In experiments on BaO2 (I4/mmm), the formation enthalpy is -634.3 kJ/mol (single crystal, 298 K). We ran r²SCAN+rVV10 on tetragonal BaO$_{2}$ in I4/mmm, #139 and found that its heat of formation is -2.15 eV per atom.
We ran HSE06@PBE on the (11$\bar{2}$0) surface plane of ordered ZnS$_{0.5}$Se$_{0.5}$ in P3m1, #156 (5.8 Å thick) and found that its ionization potential (IP) is 6.66 eV.
When Mg2 S1 Se1 Te2 Zn2 in Pm, no. 6 is calculated with GGA-PBEsol, the calculated electronic band gap is 1.09 eV.
When BiSbS$_{3}$ in C2/m, #12 is calculated with HSEsol, the calculated minimum vertical band gap is 1.033 eV.
When a neutral Hf-on-Ti antisite in TiHfCN in R3m (28-atom cell, from the pure elements) is calculated with MS2 (remark: doubtful: it includes the strain energy of another functional's geometry), the energy of formation is -0.19 eV.
We ran GGA-PBE on the (001) surface plane of face-centered cubic Pt (5.9 Å thick) and found that its density of states within about 0.2 eV of the Fermi energy is 1.771 states/eV per atom.
We ran GGA-PBEsol on the (001) surface plane of ThB$_{12}$ in Fm$\bar{3}$m, #225 (7.6 Å thick) and found that its work function φ is 5.02 eV.
We ran GGA-PBE on a tantalum dopant on a zirconium site (site 2 of 2) in ordered Hf$_{0.25}$Zr$_{0.75}$O$_{2}$ in P$\bar{4}$m2, #115 (doped with 16.7% tantalum) and found that its cell length a is 3.614 Å, its length of lattice vector c is 10.48 Å, its mean distance between the dopant and its 4 nearest neighbours is 1.981 Å and its relative change in volume per atom is -0.468 %.
We ran GGA-PBEsol on the (010) surface plane of WRuP$_{2}$ in Pmn2$_{1}$, #31 (11.6 Å thick) and found that its γ$_{surf}$ is 2.37 J m⁻².
We ran GGA-PBE on LuTaO$_{4}$ in Pc, #7 and found that its orientationally averaged effective hole mass (harmonic average) is 2.575 m_0.
We ran GGA-PBE on the (010) surface plane of Al$_{2}$GeSiO$_{7}$ in Cm, #8 (11.8 Å thick) and found that its E$_{vac}$ − E$_{CBM}$ is 4.19 eV.
We ran r2SCAN meta-GGA on a neutral barium vacancy defect (site 1 of 3) in Ba$_{3}$ZrSnO$_{7}$ in I4mm, #107 (cell size N$_{atoms}$ = 24) and found that its net magnetic moment of the simulation cell (spin only) is 2 Bohr magnetons and its largest single-site spin moment (m$_{max}$) is 0.268 Bohr magnetons.
When ThS$_{3}$ in P2$_{1}$/m, #11 is calculated with mBJ, the conduction-band effective mass is 1.15 m_0.
We ran GGA-PBEsol on the (001) surface plane of theta-Al$_{2}$O$_{3}$ (21.9 Å thick) and found that its mean nearest-neighbour distance is 1.780 Å, its slab thickness between the outermost nuclei is 20.84 Å and its smallest interatomic separation is 1.709 Å.
We ran DFT-LDA on the (110) surface plane of LiCrRu$_{2}$ in Fm$\bar{3}$m, #225 (4.1 Å thick) (remark: doubtful: it includes the strain energy of another functional's geometry) and found that its γ$_{surf}$ is 2.28 J m⁻².
We ran GGA-PBE on Hf$_{2}$Nb$_{4}$B$_{4}$C in C2, #5 and found that its heat of formation is -0.59 eV per atom.
When ordered Cs$_{0.5}$Rb$_{0.5}$F in P4/mmm, #123 is calculated with GGA-PBEsol, the crystal density is 4.355 g/cm³, the mean nearest-neighbour distance is 2.899 Å, the average distance from Rb to its 6 nearest neighbors is 2.902 Å and the average distance from Cs to its 6 nearest neighbors is 2.902 Å.
When unstrained CoF2 (rutile, P42/mnm) is measured, the ordered moment is 2.57 μB (powder, for Co, neutron diffraction). When rutile CoF$_{2}$ (-1.6% biaxial strain in the (001) plane) is calculated with PBE0, the calculated widest band gap in the vicinity of the Fermi level is 5.669 eV, the calculated E$_{gap}$ (HOMO-LUMO) is 5.669 eV and the largest single-site spin moment (m$_{max}$) is 2.624 Bohr magnetons.
We ran GGA-PBEsol on the (100) surface plane of t-HfO$_{2}$ (5.3 Å thick) and found that its γ$_{surf}$ is 1.91 J m⁻².
In the lab, GaSe (phase not stated) shows an electron affinity of 3.35 eV. We ran r2SCAN meta-GGA on an ultrathin sheet of 2H beta-GaSe (N = 3 layers) and found that its E$_{vac}$ − E$_{CBM}$ is 3.82 eV.
When the (11-20) face of BaSnF6 in R-3 (7.6 Å thick film) is calculated with GGA-PBE, the ionization potential (IP) is 9.33 eV.
When Mg$_{3}$ZnTe$_{2}$Se$_{2}$ in Cmmm, #65 is calculated with optB88-vdW, the density of states within about 0.4 eV of the Fermi energy is 0.157 states/eV per atom.
When LiCa in P4/mmm, #123 is calculated with GGA-PBE (remark: doubtful: it includes the strain energy of another functional's geometry), the alloy formation energy referenced to the Fm$\bar{3}$m phases of calcium and lithium is -19.32 meV atom⁻¹.
When the (11$\bar{2}$0) surface plane of ordered PbTe$_{0.5}$S$_{0.5}$ in R$\bar{3}$m, #166 (4.4 Å thick) is calculated with GGA-PBEsol, the γ$_{surf}$ is 0.26 J m⁻².